Crystal; Symmetry; System; Method; Result; experiment
powellite (CaMoO4); -; -; DFT (r2SCAN); formation energy from the elements -2.75 eV per atom; formation enthalpy -1546 kJ/mol (298 K, Kubaschewski's thermochemical tables)
Bi2O3; P6_2; -; DD-RSH-CAM with spin-orbit coupling; calculated energy band gap 3.82 eV; Bi2O3 (phase not stated): band gap 2.8 eV (n-type electrode)
Cs3RbCaCr3I12; R-3; -; r2SCAN+rVV10; magnetic moment per atom 0.60 μ_B/atom; -
WO3; P63; (11-20) surface; DFT (r2SCAN); ionization energy 8.46 eV; -